Task: estimate the PET-MAD-S 1.6 (machine-learned potential) result for Pt$_2$CuAl (P4/mmm) (+1% equibiaxial strain in (100), other strain components zero).
Answer: strain energy 3.578 meV/atom and avg. in-plane stress (+ = tension) 4.050 GPa

Q: What does DFT (PBEsol) give for ZnMn$_2$S$_4$ (Fd$\bar{3}$m)?
A: The net magnetic moment μ is 0.6 Bohr magnetons per atom.

Q: What does PET-OMat-S (machine-learned potential) give for CsCaI$_2$Br (Pmmm) (biaxial ε$_∥$ = +1%, (001) plane)?
A: The cell volume per atom is 45 Å³ per atom.

Q: What does MACE-MPA-0 (machine-learned potential) give for Ag$_3$Au$_3$Sn$_2$ (P$\bar{6}$m2)?
A: The elastic constant C$_{44}$ is 14.67 GPa.

Q: What does DFT (PBE) give for La$_2$TiFeO$_6$ (P4/mmm)?
A: The a-axis length is 3.905 angstrom, the c lattice constant is 7.950 angstrom, the crystal density is 6.541 g/cm3 and the mean NN distance is 2.096 angstrom.

Task: estimate the r2SCAN meta-GGA result for rocksalt HfN (Fm$\bar{3}$m).
Answer: elastic constant C$_{33}$ 613.4 GPa, elastic constant C$_{44}$ 125.1 GPa, Poisson's ratio (Hill) 0.253, polycrystalline longitudinal elastic wave velocity v$_l$ 6.057 km s⁻¹, shear sound speed (polycrystalline) 3.483 km s⁻¹ and Debye temperature from elastic constants 508.9 K
When it is measured, the C44 is 150 GPa (295 K, neutron scattering), the Poisson's ratio is 0.28 (sound velocity) and the Debye temperature is 421 K (B1, calorimetric, computed per mole of metal atoms only, low-temperature specific heat).

Q: What does GFN1-xTB (tight binding) give for In$_3$AlP$_4$ (R3m) (biaxial ε$_∥$ = +2%, (0001) plane)?
A: The cell volume per atom is 26 Å³ per atom.

Q: What does r2SCAN meta-GGA give for Sn$_4$Ge$_7$Si (P3m1) (+1.5% [0001]/[11$\bar{2}$0] shear strain)?
A: The strain energy is 0.582 meV/atom and the shear component of the stress tensor is 0.478 GPa.

Task: estimate the DFT-LDA result for ScGaN$_2$ (P3m1) (remark: without LO-TO splitting).
Answer: maximum zone-center phonon frequency (no LO-TO splitting) 632 cm-1

Task: estimate the DFT (PBEsol) result for Heusler MnFe2Al (Fm-3m) (on the lattice of VFe2Al) (remark: doubtful).
Answer: density of states within about 0.2 eV of the Fermi energy 0.456 states/eV per atom and spin polarization P close to the Fermi level 82.24 %

Q: What does PBE+D3(BJ) give for PtPb$_2$ (I4/mmm)?
A: The computed bandgap is 0.0 eV.

Task: estimate the MACE-MPA-0 (machine-learned potential) result for Cs$_2$SnBr$_4$Cl$_2$ (I4/mmm).
Answer: elastic constant C$_{44}$ 5.90 GPa, Poisson's ratio (Hill) 0.228, polycrystalline longitudinal elastic wave velocity v$_l$ 2.120 km s⁻¹, shear sound speed (polycrystalline) 1.259 km s⁻¹ and Debye temperature from elastic constants 123.3 K

Task: estimate the PET-MAD-S 1.6 (machine-learned potential) result for CsTlFBr (P4mm).
Answer: softest optical mode frequency at q = 0 (negative if unstable) 21.68 cm-1

Q: What does DFT-LDA give for In4AlGaAs4Sb2 (P3m1)?
A: The computed bandgap is 0.0 eV.

Q: What does PBE+D3(BJ) give for WMoS2Te2 (P-6m2)?
A: The cell volume per atom is 20 Å³ per atom.

Q: What does DFT (PBE) give for hexagonal GaP?
A: The a-axis length is 3.880 angstrom, the c lattice constant is 6.393 angstrom, the crystal density is 4.012 g/cm3, the mean NN distance is 2.381 angstrom, the minimum distance from Ga to its nearest neighbors is 2.381 angstrom and the maximum distance from Ga to its first-shell neighbors is 2.391 angstrom.
Measurements on GaP (P63mc) find a = 3.839, c = 6.34 Å (nanostructure, powder X-ray diffraction). Measurements on GaP (zincblende, F-43m) find a density of 4.13 g/cm³ (300 K).